First-principles data

At the DFT (PBEsol) level, tetragonal scheelite BiVO4 (under uniaxial strain of +2% in the [001] direction) shows a volume of 12.7 Å³/atom. In the lab, unstrained BiVO4 (Pbcn) shows a volume of 13.51 Å³/atom (diffraction).
According to DFT (PBEsol), Ba2GeO4 [Ama2] has an elastic Debye temperature of 290.1 K.
According to DFT (PBEsol), TaV3Ga4 [Cm] (remark: doubtful: the cell and its end members may not have kept one structure) has an energy of mixing from TaGa and VGa in the Cmcm structure of 40.48 meV/atom.
At the r2SCAN meta-GGA level, Al2SnS [I-42d] shows a lowest optical phonon at the zone centre (negative if imaginary) of 75.48 cm⁻¹, a mean electronic relative permittivity of 11.10 and a long-wavelength refractive index (mean over directions) of 3.332.
According to GAM, V3Al [Pm-3n] (remark: doubtful) has a lowest optical phonon at the zone centre (negative if imaginary) of 159.2 cm⁻¹.
According to DFT-LDA, CuAu-ordered InGaP2 [P-4m2] has a theoretical band gap of 0.66 eV. In experiments on Ga0.5In0.5P (alloy, F-43m), the band gap is 1.85 eV (direct).
According to MS-PBEl, Cd5SeTe4 [R3m] (remark: doubtful: it includes the strain energy of another functional's geometry) has a formation energy of -0.47 eV/atom.
At the r2SCAN meta-GGA level, Ga2AlNP2 [Imm2] shows a longest distance from P to its first shell of neighbours of 2.322 Å.